MoN (space group P63/mmc), O substituting for N, 25% O by MS2 => density of states within about 0.4 eV of the Fermi level 0.539 states/eV per atom
orthorhombic HfSnO4 (space group Cmmm, orthorhombic), (010) slab, slab thickness = 6.9 Å by DFT-PBEsol => electron affinity 5.03 eV
monoclinic Co4Pd3 (space group C2/m, monoclinic) by optB86b-vdW => density of states within about 0.2 eV of the Fermi level 0.952 states/eV per atom, spin polarisation near the Fermi level -70.06 %, largest spin moment on one atom 1.788 μB
rhombohedral BiSbSeTe2 (space group R3m, rhombohedral), two-dimensional (2D) nanosheet, 3-layer-thick film by revPBE+D3(BJ) (remark: doubtful) => ionization potential 4.91 eV
tetragonal LiBeAs (space group P4/nmm, tetragonal), (100) slab, slab thickness = 14.9 Å by hybrid DFT (HSE06) => calculated band gap 1.88 eV
Si4Sn3Ge (space group Pm) by PET-MAD-S 1.6 (machine-learned potential) => bulk modulus 61 GPa
orthorhombic Fe3Co (space group Cmmm, orthorhombic), (010) slab, slab thickness = 8.1 Å by DFT (r2SCAN) => work function 4.89 eV
alpha-germanium selenide, two-dimensional (2D) nanosheet, 3-layer-thick film by DFT (r2SCAN) => ionization potential 4.69 eV [expt.: GeSe (orthorhombic layered, Pnma): ionisation energy = 5.48 eV (XPS)]
In4AlP4Sb (space group Cm), (010) surface, 8.4 Å film by DFT-PBEsol (remark: doubtful: it includes the strain energy of another functional's geometry) => surface energy 0.64 J/m2
rhombohedral ordered Ta0.5Nb0.5Fe2Al (space group R-3m, rhombohedral), (11-20) slab, slab thickness = 10.4 Å by DFT-PBE (remark: doubtful) => mean distance to the nearest neighbour 2.504 Å, distance between the film's outermost nuclei 8.586 Å, shortest distance between two atoms 2.426 Å
Zr3CN2 (space group P-3m1) by DFT-PBE => density of states within about 0.4 eV of the Fermi level 0.291 states/eV per atom
tetragonal MnZnS2 (space group P4/mmm, tetragonal), substitutional Cu impurity at the Mn site (Cu_{Mn}), on 1 of 8 sublattice sites by DFT (LDA) => lattice constant a 3.455 Å, lattice constant c 4.964 Å, mean distance from the doped site to its 6 nearest neighbours 2.479 Å, change in volume per atom -0.364 %
Fe (space group Fm-3m), (001) surface, 9.1 Å film by DFT-PBE (remark: doubtful) => density of states within about 0.2 eV of the Fermi level 1.018 states/eV per atom, spin polarisation near the Fermi level -2.26 %, largest spin moment on one atom 2.542 μB
monoclinic ZnSnO3 (zinc metastannate) (space group C2/m, monoclinic), (001) slab, slab thickness = 7.5 Å by DFT-PBE (remark: doubtful: it includes the strain energy of another functional's geometry) => surface energy 0.83 J/m2
Fe3Sn, thin (0001)-oriented layer, approximately 8 Å thick, with Ga on the outermost Sn sites by DFT (r2SCAN) => magnetic moment 1.97 μB/atom
Co (cobalt), thin (001)-oriented layer, approximately 14 Å thick, with Ni on the outermost Co sites by LDA (VWN) => magnetic moment 1.36 μB/atom
trigonal ordered MoS0.5Se1.5 (space group P3m1, trigonal), substitutional Cl impurity at the S site (Cl_{S}), on 1 of 4 sublattice sites by DFT (LDA) (remark: doubtful: it includes the strain energy of another functional's geometry) => substitution energy 0.94 eV
hexagonal MoHf2C3 (space group P63mc, hexagonal), substitutional N impurity at the C site (N_{C}) (next to 1 Hf and 3 Mo), doped with 16.7% nitrogen by DFT (LDA) (remark: doubtful: the average over energy may be far from the value at the Fermi level itself, and can even change the other way) => density of states within about 0.4 eV of the Fermi level 0.641 states/eV per atom
B35 iron germanide by DFT (LDA) (remark: doubtful: it includes the strain energy of another functional's geometry) => formation energy -0.25 eV/atom
beta-molybdenum disilicide, (0001) slab, slab thickness = 13.1 Å by DFT-PBEsol => work function 4.26 eV [expt.: MoSi2 (I4/mmm): work function = 4.73 eV]
trigonal Sn2SiGe3 (space group P3m1, trigonal) by DFT-PBE => elastic constant C33 110.8 GPa, elastic constant C44 31.28 GPa
GaB3Sb3P (space group R3m) by MACE-MPA-0 (machine-learned potential) => formation energy 0.22 eV/atom
tetragonal In2BP2As (space group I-4m2, tetragonal), (100) slab, slab thickness = 7.6 Å by PET-MAD-S 1.6 (machine-learned potential) => surface energy 0.47 J/m2
ordered Hf0.5Ti0.5O2, thin (100)-oriented layer, approximately 8 Å thick, with Se on the outermost O sites by DFT-PBE => calculated smallest direct gap 2.603 eV
SiP (silicon phosphide), neutral P-site vacancy (V_{P}) (site 1 of 3) in a sheet, 36-atom supercell, Si-rich conditions by MACE-MPA-0 (machine-learned potential) => formation energy 1.59 eV
β-magnesium chloride, two-dimensional (2D) nanosheet, 2-layer-thick film by rev-vdW-DF2 => electron effective mass 0.38 m_e
monoclinic TaNb2N3 (space group Cm, monoclinic), (010) slab, slab thickness = 5.9 Å by DFT-PBEsol => mean distance to the nearest neighbour 2.097 Å, distance between the film's outermost nuclei 4.239 Å, shortest distance between two atoms 2.026 Å
monoclinic Pd2Co3 (space group C2/m, monoclinic) by DFT-PBEsol => volume 12.3 Å³/atom
orthorhombic IrPtGeSi (space group Pmc21, orthorhombic), (010) slab, slab thickness = 6.1 Å by DFT-PBEsol => work function 4.90 eV
HfGeO4 (space group I41/a), (001) surface, 8.0 Å film by DFT (r2SCAN) => ionization potential 7.85 eV
YScAl4N6 (space group Cm), neutral Al vacancy (site 2 of 2), 36-atom cell, from the pure elements by RPBE (remark: doubtful: it includes the strain energy of another functional's geometry) => formation energy 8.49 eV
tetragonal ordered Hf0.5Zr0.5O2 (space group P-4m2, tetragonal) by DFT-PBE => static dielectric constant 115.8 [expt.: Hf0.5Zr0.5O2 (ferroelectric orthorhombic, Pca21): static permittivity = 40 (film, 10 nm, C-V measurement)]